Simulation summary

vdW-DF3-opt2 gives TaNbV4 [F-43m] (remark: doubtful: the average over energy may be far from the value at the Fermi level itself, and can even change the other way) a mean density of states in a window of roughly ±0.2 eV centred on E_F of 1.498 states/eV per atom.
HSE predicts that S3 Se5 Sn4 [Cm] (remark: doubtful) has a harmonic mean of the directional hole effective masses of 0.706 m_e.
PBEsol+D3 gives Ba1 Li2 Se2 [I4/mmm] (in the Li2BaTe2 lattice) a calculated direct band gap of 1.981 eV.
SCAN+rVV10 gives Al1 C1 Ta1 Zr1 [P63mc] a mean density of states in a window of roughly ±0.2 eV centred on E_F of 0.319 states/eV per atom.
r²SCAN predicts that Hf1 P6 Sc3 Ta2 [C2/m] has a ρ of 6.823 g/cm³, an average nearest-neighbor distance of 2.551 Å, an a-axis length of 6.299 Å, a unit cell dimension b of 11.00 Å, a c-axis lattice parameter of 6.410 Å and a β (conventional cell) of 109.3 deg.
GGA-PBEsol predicts that monoclinic wolframite-type CuWO4 [P2/c] (+2% biaxial strain in the (010) plane) (remark: not the ground state) has a volume of 10.9 A^3/atom. When unstrained CuWO4 (P-1) is measured, the volume is 11.10 Å³/atom (diffraction).
r²SCAN+D3(BJ) gives Fr4 Na4 Se1 Te3 [I4mm] a volume of 39.1 A^3/atom.
r²SCAN gives Be2 Br6 Cs1 K1 [Cm] (+1.5% (100) biaxial strain) a maximum distance from Br to its first-shell neighbors of 2.305 Å and a (100) out-of-plane strain of -0.779 %.
r²SCAN gives Hf1 La1 Rh2 [P4/mmm] an a-axis length of 3.279 Å, a c-axis lattice parameter of 7.369 Å, a ρ of 10.96 g/cm³ and an average nearest-neighbor distance of 2.867 Å.
r²SCAN gives Tl2MnSnTe4 [I-42m] a volume of 33.3 A^3/atom. As measured, it has a volume of 31.72 Å³/atom (175 K, diffraction).
EAM (force field) predicts that CoCu2 [P-62m] has a lowest zone-center optical phonon frequency (negative if imaginary) of 16.27 cm⁻¹.
DD-RSH-CAM gives Hf2 Pt1 S5 Se1 [P3m1] ([1-100] axis strained by +2%, remaining dimensions unchanged) a calculated VBM–CBM gap of 1.33 eV.
GGA-PBEsol gives ZrGeO4 [I41/a] (at 5 GPa) an a-axis length of 4.839 Å, a c-axis lattice parameter of 10.44 Å, a ρ of 6.192 g/cm³, an average nearest-neighbor distance of 1.831 Å, a shortest Zr nearest-neighbour distance of 2.127 Å and a maximum distance from Zr to its first-shell neighbors of 2.236 Å. Measurements on ZrGeO4 (scheelite type, I41/a) at ambient pressure find a = 4.87, c = 10.57 Å.
SevenNet-0 (machine-learned potential) gives C1 O3 Sr1 [R3m] a lowest zone-center optical phonon frequency (negative if imaginary) of 89.51 cm⁻¹.
r²SCAN predicts that Ge1 O4 Pb1 Sr2 [Pmm2] (remark: doubtful) has a harmonic mean of the directional hole effective masses of 2.680 m_e.
RPA@r²SCAN gives Ag1 O4 Sb1 Zn1 [I-4] a formation enthalpy of -1.11 eV atom⁻¹.